Computed values

DD-RSH-CAM predicts that ScInN2 (R-3m) (at 3 GPa) has a calculated E<sub>g</sub> of 3.29 eV.
HISS gives YAu<sub>2</sub>Si<sub>2</sub> (I4/mmm) (lattice parameters set to YCu<sub>2</sub>Si<sub>2</sub> values) a calculated E<sub>g</sub> of 0.00 eV.
optB88-vdW gives ScCu4Sn (F-43m) a calculated E<sub>g</sub> of 0.00 eV.
HSE06+D3(BJ) predicts that Ti3SeS5 (R3) (on the lattice of Zr3SeS5) has a calculated E<sub>g</sub> of 0.86 eV.
DD-r2SCANH gives BaCuAgGeS<sub>3</sub>Se (P1) a calculated E<sub>g</sub> of 1.97 eV.
r2SCAN+D3(BJ)-ATM predicts that PdAg<sub>5</sub> (Cmmm) (under biaxial strain of +2.4% in the (100) plane) has a calculated E<sub>g</sub> of 0.00 eV.
HSE06 hybrid DFT gives yttrium hexaboride (Pm-3m) a calculated E<sub>g</sub> of 0.00 eV.
HSE06 hybrid DFT predicts that K<sub>3</sub>WS<sub>4</sub> (I-43m) has a calculated E<sub>g</sub> of 0.00 eV.
DFT-LDA predicts that Pt<sub>3</sub>Ag<sub>2</sub> (C2/m) has a calculated E<sub>g</sub> of 0.00 eV.
HSE06 hybrid DFT predicts that In<sub>2</sub>Ga<sub>2</sub>SbAs<sub>3</sub> (P4mm) has a calculated E<sub>g</sub> of 0.00 eV.
r2SCAN+rVV10 gives vanadium digermanide (P6<sub>2</sub>22) a calculated E<sub>g</sub> of 0.00 eV.
r2SCAN meta-GGA gives K3AuO2 (Ibam) a calculated E<sub>g</sub> of 2.51 eV.
HSE06 hybrid DFT gives Pt3Cu (P4/mmm) a calculated E<sub>g</sub> of 0.00 eV.
Measurements on SnS2 (4-layer polytype, P63mc) at ambient pressure find a band gap of 2.22 eV (optical absorption). PBEsol+D3 gives 4H-stannic sulfide (pressurized to 2 GPa) a calculated E<sub>g</sub> of 0.85 eV.
r2SCAN+SOC gives CaZnGa<sub>2</sub>Al (F222) a calculated E<sub>g</sub> of 0.00 eV.
r2SCAN meta-GGA predicts that TlCdInBr<sub>6</sub> (P312) has a calculated E<sub>g</sub> of 2.75 eV.
Experiment gives unstrained PbO2 (β, P42/mnm) an optical gap of 1.7 eV. DSH+SOC predicts that plumbic oxide (I4/m) (under uniaxial strain of -3% in the [110] direction) has a calculated E<sub>g</sub> of 2.26 eV.
DFT-LDA gives Al<sub>5</sub>N<sub>4</sub>P (I-4m2) a calculated E<sub>g</sub> of 0.00 eV.
HSE06 hybrid DFT predicts that NbNi<sub>2</sub>Si<sub>3</sub> (P-4m2) (lattice parameters set to VNi<sub>2</sub>Si<sub>3</sub> values) has a calculated E<sub>g</sub> of 0.00 eV.
r2SCAN meta-GGA predicts that ZrCoZnIn (F-43m) (remark: doubtful: the gap is so narrow that the bands may be crossed or inverted) has a calculated E<sub>g</sub> of 0.02 eV.
RS-DDH gives Ba<sub>2</sub>HfO<sub>4</sub> (I4/mmm) (lattice parameters set to Ba<sub>2</sub>GeO<sub>4</sub> values) a calculated E<sub>g</sub> of 5.39 eV.
Measurements on Ga2AlN3 (alloy, P63mc) find a band gap of 4.09 eV (film, photoluminescence peak). HISS gives Ga<sub>2</sub>AlN<sub>3</sub> (Cmc2<sub>1</sub>) a calculated E<sub>g</sub> of 4.92 eV.
When LaLuO3 (Pnma) is measured, the optical gap is 5.6 eV (at an unstated temperature, on a single crystal). DFT (PBEsol) gives LaLuO3 (Pnma) (+2% uniaxial strain along [100], other dimensions held) a calculated E<sub>g</sub> of 4.08 eV.
HSE06 hybrid DFT gives ZrTiCu4In2 (P4/mmm) a calculated E<sub>g</sub> of 0.00 eV.
DFT (PBEsol) gives Ca3ZnV2O8 (R-3m) a calculated E<sub>g</sub> of 0.00 eV.
DFT-LDA gives GaAl<sub>4</sub>N<sub>5</sub> (I-4) (pressurized to 5 GPa) a calculated E<sub>g</sub> of 3.33 eV.
r2SCAN meta-GGA gives B<sub>5</sub>N<sub>3</sub>PAs (Imm2) (strained +1.5% in shear between [001] and [100]) a calculated E<sub>g</sub> of 0.72 eV.
GW (G0W0 from r2SCAN) gives Cd<sub>5</sub>SSe<sub>3</sub>Te (R3m) (pressurized to 2 GPa) a calculated E<sub>g</sub> of 0.99 eV.
Experiment gives HfS2 (P-3m1) a band gap of 1.96 eV. DFT-LDA predicts that hafnium(IV) sulfide (Fd-3m) has a calculated E<sub>g</sub> of 0.23 eV.
HISS gives InAl<sub>3</sub>P<sub>3</sub>As (P3m1) a calculated E<sub>g</sub> of 2.43 eV.
optB88-vdW gives Pb2Ge2STe3 (R3m) a calculated E<sub>g</sub> of 0.72 eV.
GW (G0W0 from r2SCAN) gives NaLiNb2O4 (P-3m1) (1 + 1 superlattice) a calculated E<sub>g</sub> of 2.40 eV.